Relaxed structures from a DFT study of InP (F-43m) with As on 1.56% of the P sites (3.1×10²⁰ cm⁻³); periodic array of neutral dopants, at the undoped r2SCAN+rVV10 lattice

They can include metastable forms, forms that only their symmetry keeps from distorting, and reference structures, such as a clean host or a free molecule. Many lattices were held, and may come from another functional.

A doped cell (1 As, 64 In and 63 P atoms), relaxed in r2SCAN on the undoped crystal's lattice:
128
Lattice="0 11.7714 11.7714 11.7714 0 11.7714 11.7714 11.7714 0" pbc="T T T"
In 0.001 0.001 0.001
In 2.942 2.942 0.001
In 5.886 5.886 0
In 8.829 8.829 0
P 1.471 1.471 1.472
P 4.414 4.414 1.471
P 7.357 7.357 1.471
P 10.3 10.3 1.471
In 2.944 -0.001 2.943
In -0.001 2.944 2.943
In 5.885 2.944 2.943
In 2.944 5.885 2.943
In 8.829 5.886 2.943
In 5.886 8.829 2.943
In 11.77 8.829 2.943
In 8.829 11.77 2.943
P 4.414 1.472 4.414
P 1.472 4.414 4.414
P 7.357 4.414 4.414
P 4.414 7.357 4.414
P 10.3 7.357 4.414
P 7.357 10.3 4.414
P 13.243 10.3 4.414
P 10.3 13.243 4.414
In 5.885 -0.001 5.885
In 2.943 2.943 5.886
In 8.827 2.942 5.887
In -0.001 5.885 5.885
In 5.885 5.885 5.885
In 11.772 5.887 5.887
In 2.942 8.827 5.887
In 8.829 8.829 5.885
In 14.715 8.829 5.885
In 5.887 11.772 5.887
In 11.771 11.771 5.886
In 8.829 14.715 5.885
P 7.356 1.471 7.357
P 4.414 4.414 7.357
P 10.289 4.426 7.356
P 1.471 7.356 7.357
P 7.357 7.357 7.354
P 13.243 7.358 7.357
P 4.426 10.289 7.356
P 10.3 10.3 7.357
P 16.186 10.3 7.357
P 7.358 13.243 7.357
P 13.243 13.243 7.357
P 10.3 16.186 7.357
In 8.827 0.001 8.828
In 5.885 2.944 8.829
In 2.944 5.885 8.829
In 8.821 5.893 8.83
In 14.713 5.887 8.828
In 0.001 8.827 8.828
In 5.893 8.821 8.83
In 11.771 8.829 8.829
In 17.657 8.829 8.83
In 8.829 11.771 8.829
In 14.714 11.771 8.828
In 5.887 14.713 8.828
In 11.771 14.714 8.828
In 8.829 17.657 8.83
In 11.737 2.977 8.863
In 2.977 11.737 8.863
P 10.289 1.471 10.311
P 7.356 4.415 10.301
P 13.244 4.426 10.311
P 4.415 7.356 10.301
P 10.299 7.358 10.301
P 16.186 7.357 10.3
P 1.471 10.289 10.311
P 7.358 10.299 10.301
P 13.243 10.3 10.3
P 19.129 10.3 10.3
P 4.426 13.244 10.311
P 10.3 13.243 10.3
P 16.186 13.243 10.3
P 7.357 16.186 10.3
P 13.243 16.186 10.3
P 10.3 19.129 10.3
In 5.886 5.886 11.771
In 11.77 5.893 11.779
In 8.828 8.828 11.771
In 14.715 8.829 11.771
In 5.893 11.77 11.779
In 11.771 11.771 11.771
In 17.657 11.77 11.771
In 8.829 14.715 11.771
In 14.715 14.715 11.771
In 20.593 14.715 11.779
In 11.77 17.657 11.771
In 14.715 20.593 11.779
P 10.299 4.415 13.244
P 7.357 7.357 13.243
P 13.246 7.357 13.243
P 4.415 10.299 13.244
P 10.299 10.299 13.242
P 16.186 10.3 13.243
P 7.357 13.246 13.243
P 13.243 13.243 13.242
P 19.129 13.239 13.243
P 10.3 16.186 13.243
P 16.186 16.186 13.242
P 13.239 19.129 13.243
In 8.828 5.886 14.714
In 5.886 8.828 14.714
In 11.77 8.821 14.707
In 8.821 11.77 14.707
In 14.713 11.772 14.713
In 11.772 14.713 14.713
In 17.665 14.715 14.707
In 14.715 17.665 14.707
P 10.299 7.356 16.185
P 7.356 10.299 16.185
P 13.244 10.289 16.174
P 10.289 13.244 16.174
P 16.197 13.242 16.174
P 13.242 16.197 16.174
P 19.129 16.186 16.185
P 16.186 19.129 16.185
In 11.737 11.737 17.623
In 14.749 14.749 17.623
In 17.665 17.665 17.656
In 20.593 20.593 17.656
P 10.289 10.289 19.129
As 13.243 13.243 19.129
P 16.197 16.197 19.129
P 19.129 19.129 19.132
